DFT results

According to r²SCAN, LuCsO2 (#194) has a lowest optical phonon frequency at Γ (imaginary shown as negative) of 47.73 cm^-1. At the EV93 level, Tl2Li2STe3 (#5) (remark: doubtful) shows a one-third of the trace of the high-frequency dielectric tensor of 8.337 and a mean long-wavelength refractive index of 2.887. According to r²SCAN, CuTiSc (#129) has a unit-cell parameter a of 3.085 Å, a cell length c of 10.94 Å, a ρ of 4.987 g/cm³ and a mean nearest-neighbor separation of 2.704 Å. At the GFN1-xTB (tight binding) level, Si11C (P3m1) (remark: without LO-TO splitting) shows a highest phonon wavenumber at q = 0 (without LO–TO splitting) of 642 cm^-1. At the EAM (force field) level, Ti3W5 (#6) shows a Voigt–Reuss–Hill shear modulus of 91.46 GPa, a modulus of elasticity (Hill average) of 239.0 GPa, a Poisson's ratio (Hill) of 0.307, a longitudinal sound velocity v_l (polycrystalline) of 5.039 km/s, a S-wave velocity of the polycrystalline material of 2.660 km/s and a Debye temperature (elastic) of 343.9 K. At the MACE-MPA-0 (machine-learned potential) level, VZr2CN (#5) shows a lowest optical phonon frequency at Γ (imaginary shown as negative) of 109.8 cm^-1. At the GGA-PBEsol level, ordered Cd0.25Zn0.75S (#38) (remark: without LO-TO splitting) shows a highest phonon wavenumber at q = 0 (without LO–TO splitting) of 331 cm^-1. At the HSE level, WV6O12 (#148) (remark: doubtful) shows a theoretical energy gap of 1.82 eV. At the r²SCAN level, ordered Sc0.8Ga0.2N (#87) shows a theoretical smallest direct gap of 1.749 eV. According to RPA@r2SCAN, HfSH2 (#107) has a formation energy of -0.86 eV per atom. According to TM, AlMgZr8 (#83) has a volume per atom of 21.9 Å3/atom. According to GGA-PBEsol, Au2GeTe3 (#44) has a volume per atom of 29.8 Å3/atom. At the HSE06+D3(BJ) level, NbTaCSe2 (#156) shows a formation energy of -0.95 eV per atom. At the r²SCAN level, AgIrCaBaN (#74) shows a lowest optical phonon frequency at Γ (imaginary shown as negative) of 14.22 cm^-1. At the r²SCAN level, AlGa2N3 (#156) (at p = 10 GPa) shows a lowest optical phonon frequency at Γ (imaginary shown as negative) of 112.6 cm^-1, an isotropic average of the lattice thermal conductivity tensor at 300 K of 178.6 W/mK, an in-plane (⊥ c) lattice thermal conductivity at 300 K of 199.6 W/mK, a κ_L along the c axis at 300 K of 136.5 W/mK and a κ_l,avg (300 K, no isotope scattering) of 203.3 W/mK. At the rMS-RPBEl level, wurtzite InAs (#186) shows a volume per atom of 29.2 Å3/atom. When InAs (F-43m) is measured, the volume is 27.79 Å³/atom (diffraction). According to mBEEF, ScCa2BiO6 (R3) (remark: doubtful) has a m_h* (harmonic average over directions) of 3.043 m₀. At the GGA-PBEsol level, Ga2ZnAuBa (#119) shows an incompressibility of 62 GPa. At the GGA-PBEsol level, OsCs2O2F4 (#12) (remark: without LO-TO splitting) shows a highest phonon wavenumber at q = 0 (without LO–TO splitting) of 927 cm^-1. According to DSH, ordered Sc0.875In0.125N (#65) has a theoretical energy gap of 1.74 eV. According to HISS, Zr3S4Se2 (#156) has a theoretical smallest direct gap of 2.263 eV. At the MS2 level, AlRh2Ta (#123) (remark: doubtful: it includes the strain energy of another functional's geometry) shows a formation energy of -0.83 eV per atom. At the GGA-PBEsol level, B20 RuGe (#198) (-1% axial strain in the [001] direction) (remark: without LO-TO splitting) shows a highest phonon wavenumber at q = 0 (without LO–TO splitting) of 302 cm^-1. According to r2SCAN+D3(BJ), WTa2S5Te (P3m1) has a lowest optical phonon frequency at Γ (imaginary shown as negative) of 19.74 cm^-1. At the r²SCAN level, CuNaC2 (#123) ((110) biaxial strain, ε_∥ = +2%, ε_⊥ = 0) (remark: doubtful) shows a one-third of the trace of the high-frequency dielectric tensor of 4.312 and a mean long-wavelength refractive index of 2.077. At the rMS-RPBEl level, PbAuAs (#156) (at the lattice parameters of AuSbAs) (remark: doubtful) shows a mean Fermi velocity ⟨v_F⟩ of 9.982 10⁵ m/s. At the GGA-PBEsol level, Al2Ga3P4Sb (#160) shows a formation energy of -0.37 eV per atom. At the LDA level, S (P3221) (remark: doubtful: it relaxed to a cell whose proportions differ from the given one's by over 8%) shows a volume per atom of 21.0 Å3/atom. Experiment gives S (Fddd) a volume of 26.15 Å³/atom (293 K, diffraction). According to WC, InAuNi (#74) (+3% strain along [010], no Poisson relaxation) has a density of states N(E) averaged over approximately E_F ± 0.2 eV of 0.431 states/eV per atom. According to GGA-PBEsol, Cr3N2 (R-3m) (-0.8% uniaxial strain along [1-100]) has a theoretical energy gap of 0.00 eV. At the GGA-PBEsol level, ZnNa2KH5 (#71) (-1.5% biaxial strain parallel to (001)) shows a volume per atom of 12.4 Å3/atom. At the WC level, CuHfGe (#186) (at the lattice parameters of HfCuSn) shows a density of states N(E) averaged over approximately E_F ± 0.2 eV of 0.381 states/eV per atom.